First-principles data

ZnGa$_{2}$SiN$_{4}$ in I$\bar{4}$2m, #121 by PET-MAD-S 1.6+D3(BJ) (machine-learned potential) -> direction-averaged lattice contribution to the thermal conductivity at 300 K 76.90 W/(m K), phonon thermal conductivity perpendicular to the c-axis at 300 K 78.20 W/(m K), lattice thermal conductivity κ$_{L}$ along c at 300 K 74.30 W/(m K), κ$_{l}$,avg (300 K, no isotope scattering) 84.44 W/(m K)
ordered Sn$_{0.5}$Si$_{0.5}$Se$_{2}$ in P$\bar{1}$, #2 by r2SCAN+D3(BJ) -> volumetric mass density 5.343 g/cm^3, average nearest-neighbour interatomic distance 2.524 Å, average nearest-neighbor distance around Si (CN = 6) 2.509 Å
ScCo3B2 in P6/mmm by GAM -> average volume per atom 10.0 A^3/atom [measured: volume = 10.27 Å³/atom (diffraction)]
B2 NiMn by rMS-RPBEl -> D(E) averaged from about 0.2 eV below to about 0.2 eV above E$_{F}$ 0.624 states/eV per atom, mean Fermi velocity ⟨v$_{F}$⟩ 3.835 10⁵ m/s, spin polarization near the Fermi level -44.45 %, largest on-site spin moment 3.788 Bohr magnetons
half-Heusler VCoGe by LDA -> average volume per atom 13.1 A^3/atom
TiNbWAl in I4/mmm, #139 by PET-OMAD-S (machine-learned potential) -> B$_{0}$ 157 GPa
HfTiZrSn in P4mm, #99 by HSE -> heat of formation -0.20 eV atom⁻¹
Ni$_{3}$InSn$_{2}$ in P6/mmm, #191, +3% biaxial strain in the (0001) plane by HSE -> average volume per atom 17.7 A^3/atom
ZrTiCu in Imma by LDA -> D(E) averaged from about 0.2 eV below to about 0.2 eV above E$_{F}$ 1.634 states/eV per atom
Na$_{6}$O$_{2}$S in P$\bar{3}$1m, #162 by LDA -> average volume per atom 19.1 A^3/atom
NbTa$_{2}$Ge$_{2}$Si$_{4}$ in C222, #21 by r²SCAN -> average volume per atom 15.0 A^3/atom
ordered Cs$_{0.5}$Li$_{0.5}$Cl in P4/nmm, #129 by optPBE-vdW -> calculated minimum vertical band gap 5.371 eV
Sn$_{3}$Ge$_{4}$C$_{3}$ in Cm, #8 by GGA-PBEsol (remark: doubtful: the k-mesh, or the interpolation on it, may be too coarse) -> D(E) averaged from about 0.4 eV below to about 0.4 eV above E$_{F}$ 0.232 states/eV per atom
B20 CoSi in P2$_{1}$3, #198, +3% uniaxial strain along [111] by GGA-PBEsol -> lowest optical phonon frequency at Γ (imaginary shown as negative) 189.5 cm^-1
SeAs$_{2}$O$_{6}$F$_{2}$ in P$\bar{3}$, #147 by HSE06+D3 -> calculated energy band gap 3.88 eV
Ba$_{2}$CN$_{2}$Br$_{2}$ in C2/m, #12, -1.5% biaxial strain in the (001) plane by r2SCAN+D4 (remark: without LO-TO splitting) -> maximum zone-center phonon frequency (no LO-TO splitting) 2009 cm^-1